When AlN (F-43m) is calculated with WC, the average volume per atom is 10.5 Å³/atom. Measurements on AlN (P63mc) find a volume of 10.43 Å³/atom (diffraction). When GaAl₃As₃Sb (Cm) is calculated with LDA, the average volume per atom is 23.8 Å³/atom. We ran PET-OMat-S+D3(BJ) (machine-learned potential) on In2TeSe (Cm) and found that its average volume per atom is 32.3 Å³/atom. When Al₃BAs₄ (P-43m) is calculated with MACE-MPA-0 (machine-learned potential), the average volume per atom is 20.9 Å³/atom.